Computed values

r²SCAN+rVV10 gives tetragonal Y4Ni3Bi8 (P-4m2, tetragonal) a computed band gap of 0.00 eV.
r2SCAN gives tetragonal Mg2RhIn5(110) (P4/mmm, tetragonal) (remark: on (110), with the saddle 0.35 eV below the gas) an energy barrier for dissociating gaseous H2O on the surface (r²SCAN) of 0.00 eV.
r²SCAN+rVV10 gives rhombohedral Ca2Pt3O8 (R-3m, rhombohedral) a formation energy from the elements of -1.57 eV per atom.
r²SCAN0 gives Hf7NbO16 (P1) a volumetric mass density of 9.73 g/cc and a decomposition energy (negative if stable) of 8 meV/atom.
r2SCAN gives monoclinic Ti11O14 (C2/m, monoclinic) a volumetric mass density of 4.98 g/cc, a decomposition energy (negative if stable) of 62 meV/atom, an energy of cohesion of 6.61 eV per atom and a density of states at the Fermi level of 0.34 per eV per atom.
r2SCAN predicts that monoclinic Ag2HgSiSe3S (Cm, monoclinic) has a net magnetization of 0.00 μB per atom.
evGW0 from r²SCAN gives monoclinic Au5GeO4 (P21/c, monoclinic) a lowest direct quasiparticle bandgap at the evGW₀ level of 0.92 eV.
r²SCAN+rVV10 gives orthorhombic KTaWO6 (Ima2, orthorhombic) a V/N of 15.5 Å^3/atom.
r2SCAN predicts that MgCdTeSe (R3m) has a shear modulus of elasticity of 15 GPa and an E of 41 GPa.
DD-RSH-CAM predicts that monoclinic calcium thiocyanate (Ca(SCN)2) (C2/c, monoclinic) has a computed electronic band gap from the dielectric-dependent range-separated hybrid DD-RSH-CAM of 6.04 eV.
r²SCAN+rVV10 predicts that monoclinic HgAu2SiTeS3 (Cm, monoclinic) has a V/N of 23.9 Å^3/atom.
r2SCAN predicts that trigonal Sc6Al2O (P-3m1, trigonal) has a V/N of 19.1 Å^3/atom.
r²SCAN+rVV10 predicts that monoclinic ordered In0.25Ga1.75Se5(10-1) (Cm, monoclinic) (remark: may be polar) has a surface energy γ of 0.25 J m⁻².
HSE06 gives BaSe2O5 (P21/c) a V/N of 16.8 Å^3/atom.
HSE06 gives cubic antiperovskite Ca3SbN a V/N of 22.8 Å^3/atom. As measured, Ca3SbN (Pm-3m) has a volume of 22.87 Å³/atom (diffraction).
HSE06 predicts that hexagonal CuAuGa2O4 (P-6m2, hexagonal) has a computed band gap of 1.49 eV.
r2SCAN gives cubic Pd7Au(331) (Fm-3m, cubic) a surface energy γ of 1.67 J m⁻².
r²SCAN+U gives a neutral O vacancy in Mn7SbO8(AsO4) (Imma) a change in total supercell magnetisation on introducing a vacancy of 0.00 μ_B.
r2SCAN predicts that the (20-21) surface of Rh3Sn2 (P-3m1) has a surface energy γ of 1.22 J m⁻².
r2SCAN gives orthorhombic NbWSi(101) (Pnma, orthorhombic) a work function of 4.24 eV.
HSE06 predicts that trigonal MgZnSeS (P3m1, trigonal) has a computed band gap of 3.13 eV.
r2SCAN predicts that Heusler Co2TiSi has a net magnetization of 0.50 μB per atom. Experiment gives it a saturation moment per atom of 0.49 μB (L2_1).
r2SCAN gives rhombohedral Cu4SnP10 (R3m, rhombohedral) a volumetric mass density of 4.18 g/cc, a decomposition energy (negative if stable) of -24 meV/atom and an energy of cohesion of 3.69 eV per atom.
r2SCAN gives cubic Fe3AuN(211) (Pm-3m, cubic) a surface energy γ of 1.85 J m⁻².
r2SCAN gives triclinic Ag16Ta15MoO48(1-12) (P1, triclinic) a surface energy γ of 1.22 J m⁻².
r²SCAN+D4 gives CdI2-type nickel ditelluride(0001) (non-spin-polarized) a work function of 4.66 eV. In experiments on it, the work function is 4.5 eV (single crystal, (0001) face, 300 K, low-energy cutoff in two-photon photoemission).
r²SCAN+rVV10 gives tetragonal CuMg2InSe4 (I-42m, tetragonal) a volumetric mass density of 4.49 g/cc, a decomposition energy (negative if stable) of 31 meV/atom and an energy of cohesion of 3.63 eV per atom.
r2SCAN predicts that HfZrC2 (P4/nmm) has a bulk modulus B0 of 238 GPa.
r2SCAN predicts that orthorhombic BaCu3Al2 (Cmcm, orthorhombic) has a shear modulus of elasticity of 35 GPa and an E of 90 GPa.
r2SCAN gives LaGaAl (I41md) an rms group velocity of electrons at the Fermi energy of 4.69 10⁵ m/s, an intraband plasma frequency for a-axis polarisation of 3.75 eV, a b-axis plasma frequency of 3.75 eV and a plasma frequency along the c axis of 3.61 eV.
r²SCAN+rVV10 gives triclinic Ag8Hg16In7ZrSe32 (P1, triclinic) a shear modulus of elasticity of 11 GPa and an E of 30 GPa.
r²SCAN+rVV10 predicts that cubic Sc3TiO6 (Ia-3, cubic) (remark: the magnetic order is undecided) has a maximum atomic magnetic moment μ_max of 0.67 μ_B, a magnetic polarization J of 0.10 T and an energy gain of the FM state over the most stable alternative spin configuration of 1 meV per magnetic atom.